* NbTa3AsP3 (Cm): LDA (remark: doubtful: it includes the strain energy of another functional's geometry) formation energy per atom -0.9 eV/atom
* LaMnSbO6 (P312), -1% biaxial strain in the (10-10) plane: r²SCAN net spin moment 0.3 Bohr magnetons per atom
* 1T-palladium diselenide, +1% uniaxial strain along [0001]: LDA (remark: without LO-TO splitting) ω_max(Γ) 232 1/cm [expt.: unstrained PdSe2 (orthorhombic puckered pentagonal layered, Pbca): highest zone-centre phonon = 271.5 cm⁻¹ (300 K, Raman)]
* Ba-Ga-In compound BaGa3In (I4mm): HSE formation energy per atom -0.4 eV/atom
* 2H-SiC (P63mc), +6.75% shear strain between [11-20] and [1-100]: PBEsol+D3(BJ) strain-induced change in total energy 29.11 meV/atom, shear stress 13.41 GPa
* monoclinic aluminum niobate, +1.5% uniaxial strain along [010]: HSE06+BSE binding energy of the lowest Q = 0 exciton 1.096 eV, lowest optically allowed excitonic transition energy 4.390 eV, refractive index at λ = 589 nm from the Bethe–Salpeter equation 2.088
* Y3HfZr2P6 (C2/m): GGA-PBEsol bulk modulus 119 GPa
* Al3GaN3As (Cm), at 2 GPa: HSE D(E) averaged from about 0.2 eV below to about 0.2 eV above EF 0.037 states/eV per atom
* α-titanium, +2.4% biaxial strain in the (10-10) plane, other dimensions held: HISS (remark: without LO-TO splitting) ω_max(Γ) 190 1/cm
* barium gallium oxide Ba3Ga2O6 (I4/mmm): r²SCAN V/N 15 Å^3/atom
* PdLaGeN (P4/nmm): GGA-PBEsol ρ(300 K) 36 μΩ·cm
* yttrium indium gallium nitride Y2InGaN4 (Amm2): HSE min. optical phonon freq. at Γ (imag. as negative) 71.96 1/cm
* Ca2Cs2Br5Cl (Amm2): GGA-PBEsol bulk modulus 22 GPa
* barium orthovanadate (R-3m), at 8 GPa: GGA-PBEsol theoretical energy gap 3.9 eV [expt.: Ba3V2O8 (rhombohedral, R-3m) at ambient pressure: optical gap = 4.0 eV (fundamental absorption boundary, optical absorption)]
* silver zinc indium oxide AgZn2InO4 (I-42m): LDA V/N 13 Å^3/atom
* Ti5SiMo2Ru4 (I4/mmm): r²SCAN D(E) averaged from about 0.4 eV below to about 0.4 eV above EF 0.628 states/eV per atom, largest normal-mode wavenumber at the simulation cell's Brillouin-zone center 378.5 1/cm, Ti3MoRu2–Si3MoRu2 mixing energy (P4/mmm endmembers as reference) -41.33 meV/atom
* BiNiIn2AgSb (C2): LDA D(E) averaged from about 0.2 eV below to about 0.2 eV above EF 0.490 states/eV per atom
* barium beryllium nitride BaBe2N2 (I4/mcm): GGA-PBEsol bulk modulus 105 GPa
* NiSn2 (Fm-3m): LDA V/N 19 Å^3/atom
* Ti2Mo2Ru (I4/mmm): r²SCAN ρ(300 K) 7 μΩ·cm
* CaAg2Te2 (P-3m1): HSE theoretical Eg (direct) 1.789 eV, hole effective mass mh* harmonically averaged over directions 0.277 m0
* In2LaO4I (P4/mmm): AM05 (remark: doubtful: the cell is unstable against strain in DFT) C11 163.2 GPa, C12 74.70 GPa, C13 20.17 GPa, C33 69.55 GPa, C44 -38.13 GPa
* Zn6SSeTe4 (P3m1): AM05 theoretical energy gap 0.5 eV
* InGa3PAs3 (P3m1): PET-OMAD-S (machine-learned potential) (remark: without LO-TO splitting) ω_max(Γ) 321 1/cm
* Mn-Ni-Cu compound MnNiCu2 (I-4m2): PBEsol+DMFT theoretical energy gap 0.0 eV
* AgCsAsCl6 (C2), +1% uniaxial strain along [001], other dimensions held: GGA-PBEsol (remark: without LO-TO splitting) ω_max(Γ) 286 1/cm
* tungsten selenide WSe4 (P4/mcc): GGA-PBEsol V/N 22 Å^3/atom
* Mn-Fe-Ru compound MnFe2Ru (I4/mmm): optPBE-vdW D(E) averaged from about 0.2 eV below to about 0.2 eV above EF 1.637 states/eV per atom, ⟨vF⟩ 3.199 10⁵ m/s, VRH shear modulus G 142.0 GPa, Young's modulus E in the Hill approximation 364.4 GPa, C11 391.1 GPa, C12 231.1 GPa
* Li-Zn-Ga-Mg compound LiZn2GaMg (I-4m2): HSE formation energy per atom 0.0 eV/atom
* barium lanthanum hafnium oxide BaLaHf2O6 (P4/mmm): LDA D(E) averaged from about 0.2 eV below to about 0.2 eV above EF 0.396 states/eV per atom
* cadmium magnesium sulfide Cd2MgS3 (Imm2): LDA V/N 24 Å^3/atom
* Pb5S4Te (P3m1): GGA-PBEsol min. optical phonon freq. at Γ (imag. as negative) 10.22 1/cm